DFT results

Task: estimate the PBE+U result for Au$_{2}$NaO$_{12}$V$_{6}$ (P$\bar{3}$).
Answer: volume 11.3 Å³/atom

Q: What does PET-OMat-S (machine-learned potential) give for cubic InN (+2% uniaxial strain along [111], other dimensions held)?
A: The lowest optical phonon at the zone centre (negative if imaginary) is 415.7 cm⁻¹.

Q: What does DFT (PBE) give for AlN (remark: without LO-TO splitting)?
A: The highest zone-center phonon frequency is 706 cm-1.
Experiment gives AlN (F-43m) a highest zone-centre phonon of 646 cm⁻¹ (film, infrared spectroscopic ellipsometry).

Task: estimate the SCAN result for NaFeO2 (C2/m) (+1% biaxial strain in the (100) plane).
Answer: net magnetic moment 0.00 μB/atom
When unstrained NaFeO2 (R-3m) is measured, the saturation moment per atom is 1.25 μB (in a saturating field, pulsed-field magnetization to 25 T).

Q: What does PBEsol+U give for CdCoF4 (Cmmm) (spins alternating (001) planes)?
A: The largest spin moment on one atom is 2.802 μB.

Task: estimate the r2SCAN meta-GGA result for PtSi$_{4}$TiZr$_{2}$ (Pm) (-2% biaxial strain in the (001) plane).
Answer: volume 16.5 Å³/atom

Q: What does PET-OMat-S (machine-learned potential) give for CN$_{2}$PbTi$_{2}$ (P3m1)?
A: The formation energy is -0.55 eV/atom.

Q: What does PBE+U give for K$_{2}$MnO$_{7}$P$_{2}$ (P$\bar{4}$2$_{1}$m)?
A: The lattice constant a is 8.237 Å and the lattice constant c is 5.654 Å.

Task: estimate the HSE06@PBE result for GeO$_{8}$SiSn$_{2}$ (Pmmm) (-0.8% uniaxial strain along [100]).
Answer: calculated band gap 2.79 eV

Q: What does DFT (PBE) give for HfNb3Si4 (Pm) (+2.4% uniaxial strain along [100])?
A: The calculated band gap is 0.00 eV.

Task: estimate the PW91 result for Sn4SSeTe2 (Pm) (+1.6% biaxial strain in the (001) plane, other dimensions held).
Answer: calculated smallest direct gap 0.841 eV

Task: estimate the DFT (PBEsol) result for GeSiVZr (Pmm2) (-1.2% biaxial strain in the (001) plane).
Answer: density of states within about 0.2 eV of the Fermi level 0.862 states/eV per atom, energy relative to the unstrained cell 3.323 meV/atom and mean in-plane stress, positive in tension -2.739 GPa